GdV6Sn6 (P6/mmm): calculated and measured properties

Lattice constant a. Calculations give 5.441 Å with DFT (PBEsol). Experiment gives 5.535 Å (MgFe6Ge6-type hexagonal, single crystal, 300 K, single-crystal X-ray diffraction) and 5.54 Å (single crystal, single-crystal X-ray diffraction).

Net moment. Calculations give 0.375 μB/atom with DFT (r2SCAN). Measurements give 0.5385 μB (saturation moment per atom, MgFe6Ge6-type hexagonal, single crystal, in a saturating field, 2 K, isothermal magnetisation).

Lattice constant c. Calculations give 9.148 Å with DFT (PBEsol). Experiment gives 9.18 Å (MgFe6Ge6-type hexagonal, single crystal, 300 K, single-crystal X-ray diffraction) and 9.205 Å (single crystal, single-crystal X-ray diffraction).